We ran PBE+U on CSi2O6 in #21 and found that its mean electron mass is 0.97 m_e. We ran PBE+D4 on CaO2 in #139 (remark: doubtful) and found that its hole mass (harmonic mean over directions) is 1.998 m_e. When MgNi in #221 is calculated with PBE (remark: without LO-TO splitting), the top optical phonon is 272 cm-1. We ran MACE-MPA-0+D3(BJ) (machine-learned potential) on Sn2Ge3SiN8 in C2 (+3.6% biaxial strain in the (001) plane) and found that its energy relative to the unstrained cell is 30.39 meV/atom and its mean in-plane stress, positive in tension is 10.47 GPa. When AgTlS in Pnma is calculated with PBEsol (remark: doubtful: the gap is so narrow that the bands may be inverted), the mean electron mass is 0.29 m_e. We ran SevenNet-0 (machine-learned potential) on Ni3B in R-3c and found that its energy of formation is -0.16 eV/atom. In the lab, Ni3B (orthorhombic, Pnma) shows a formation enthalpy of -88.9 kJ/mol, or -0.23 eV/atom (298 K). We ran PBEsol on Ti2SrBaO6 in #225 and found that its mean electron mass is 0.55 m_e. When ordered CaI0.25Br1.75 in #8 is calculated with PBE0, the computed smallest direct gap is 5.934 eV. When m-HfO2 (under uniaxial strain of -1% in the [001] direction) is calculated with PBEsol (remark: doubtful), the hole mass (harmonic mean over directions) is 2.801 m_e. We ran PBEsol on NiRu in #166 (under biaxial strain of +3% in the (0001) plane) and found that its volume is 12.5 Å³/atom. We ran vdW-DF on Nb3Se4 in #176 (at the lattice parameters of Nb3Te4) and found that its density of states within about 0.4 eV of the Fermi level is 0.701 states/eV per atom. When GeSb2S4 in #119 (under an applied pressure of 0.5 GPa) is calculated with SevenNet-l3i5 (machine-learned potential), the volume is 23.6 Å³/atom. We ran LDA on GaAuTe2 in #156 (remark: doubtful) and found that its mean Fermi velocity is 3.701 10⁵ m/s. We ran PET-OMat-S (machine-learned potential) on Fe3RuC4 in #146 and found that its elastic constant C44 is 100.6 GPa, its Poisson's ratio (Hill average) is 0.257, its longitudinal speed of sound in a polycrystal is 6.924 km/s, its transverse speed of sound in a polycrystal is 3.958 km/s and its elastic Debye temperature is 632.4 K. We ran r2SCAN on AlCrTiC in #156 (under uniaxial strain of +3% in the [0001] direction) and found that its density of states within about 0.4 eV of the Fermi level is 0.611 states/eV per atom. When In3Ga2AlP6 in Cm is calculated with LDA, the volume is 22.2 Å³/atom. We ran PBEsol on GaLaSrO4 in #107 (under uniaxial strain of -1% in the [110] direction) and found that its lowest optical phonon at the zone centre (negative if imaginary) is 90.49 cm⁻¹, its mean electronic relative permittivity is 4.522 and its long-wavelength refractive index (mean over directions) is 2.127. Measurements on unstrained GaLaSrO4 (tetragonal, I4/mmm) find an electronic permittivity of 4.54 (along a, infrared reflectance). Measurements on unstrained GaLaSrO4 (alloy, I4/mmm) find a refractive index of 2.053 (along c, ellipsometry at 488 nm). When B1 InN is calculated with PBEsol, the longitudinal speed of sound in a polycrystal is 6.123 km/s, the transverse speed of sound in a polycrystal is 3.511 km/s and the elastic Debye temperature is 499.4 K. Experimentally, InN (P63mc) has a Debye temperature of 660 K (calorimetric, fit over narrow temperature range, heat capacity Debye fit). When VTiO4 in #119 is calculated with PBE, the net moment is 0.16 μB/atom. When NbTiO4 in #29 is calculated with MACE-MPA-0 (machine-learned potential) (remark: without LO-TO splitting), the top optical phonon is 564 cm-1. We ran AM05 on Al2YLaO6 in #155 (remark: doubtful: it includes the strain energy of another functional's geometry) and found that its energy of formation is -3.25 eV/atom. We ran PBE+D3(BJ) on Ga5Al3S8 in P3m1 and found that its mean electron mass is 0.67 m_e. We ran r2SCAN on MoAg in Cmmm (-0.8% biaxial strain in the (100) plane) and found that its longest distance from Mo to its first shell of neighbours is 3.088 Å and its strain normal to the (100) plane is 1.306 %. When Ti2MnCo in P4/mmm is calculated with RPBE, the density of states within about 0.2 eV of the Fermi level is 0.512 states/eV per atom and the mean Fermi velocity is 2.422 10⁵ m/s. When Ir2NiCuAl4 in Cmmm (+2.4% uniaxial strain along [010]) is calculated with PET-OMat-S (machine-learned potential), the energy relative to the unstrained cell is 2.008 meV/atom and the uniaxial stress, positive in tension is 2.047 GPa. When Al2RhCo in #123 is calculated with PBEsol, the net moment is 0.06 μB/atom. When 211 MAX phase AlNb2C is calculated with r2SCAN+rVV10, the density of states within about 0.2 eV of the Fermi level is 0.369 states/eV per atom. When LaTe2 in #205 is calculated with LDA (remark: doubtful: it includes the strain energy of another functional's geometry), the energy relative to the P4/nmm structure is 432.2 meV/atom. We ran PBE+D3(BJ) on Ga4TeSe2S in R3m (+3% biaxial strain in the (0001) plane) and found that its strain normal to the (0001) plane is -2.091 %. When ordered Ga0.5Al0.5P in #156 (under an applied pressure of 2 GPa) is calculated with PBE, the change in volume is -2.354 %. When ZrSi5N8 in #166 is calculated with PET-OMat-S (machine-learned potential), the volume is 9.4 Å³/atom. We ran revPBE on zinc blende Sn0.5Ge0.5 and found that its volume is 30.6 Å³/atom.